DFT results

r²SCAN+U gives SrCuMg14O16 (Pmmm) a highest Γ-point phonon frequency without LO–TO splitting of 711 1/cm.

r2SCAN gives orthorhombic NaClO4 (#62) a highest Γ-point phonon frequency without LO–TO splitting of 1206 1/cm.

r²SCAN+rVV10 gives AgInGeS4 (I-4) a highest Γ-point phonon frequency without LO–TO splitting of 386 1/cm, a strength of the most intense infrared absorption line normalised to the summed strength of all lines of 29 %, an integrated molar absorption coefficient of the strongest IR line of 542 km/mol per formula unit and a total IR intensity per unit volume of 11.77 km/mol per Å³.

r2SCAN gives tetragonal Al8Cu4Ca (#139) a highest Γ-point phonon frequency without LO–TO splitting of 386 1/cm, a lowest optical phonon frequency of 87 1/cm and a frequency of Ca vibrating in phase with its periodic images of 211.6 1/cm.

r²SCAN+U predicts that tetragonal TaTiO4 (#109) has a highest Γ-point phonon frequency without LO–TO splitting of 848 1/cm, a strength of the most intense infrared absorption line normalised to the summed strength of all lines of 24 %, an integrated molar absorption coefficient of the strongest IR line of 2193 km/mol per formula unit and a total IR intensity per unit volume of 134.31 km/mol per Å³.

r2SCAN gives hexagonal In2Zn4O7 (#194) a highest Γ-point phonon frequency without LO–TO splitting of 736 1/cm, a ν (strongest Raman line) of 509 1/cm and an area fraction of the strongest peak in the Raman spectrum of 62 %.

r2SCAN gives orthorhombic PdScP (#62) a highest Γ-point phonon frequency without LO–TO splitting of 349 1/cm, a lowest optical phonon frequency of 78 1/cm and an rms vibrational wavenumber of 221.7 1/cm.

r2SCAN gives HfSiO4 (I41/amd) a highest Γ-point phonon frequency without LO–TO splitting of 1026 1/cm, a Raman shift of the strongest line from 120 to 400 cm⁻¹ of 344 1/cm, an absolute Raman efficiency of the dominant line in the 120–400 cm⁻¹ window of 56.5 10⁻⁹ per cm and steradian, a peak area of the strongest Raman mode in the 120–400 cm⁻¹ region normalized to the area of the entire spectrum of 27 % and a differential Raman cross-section per unit volume summed over all non-LO lines between 120 and 400 cm⁻¹ of 84.0 10⁻⁹ per cm and steradian. When it is measured, the highest zone-centre phonon is 1018 cm⁻¹ (Raman spectroscopy).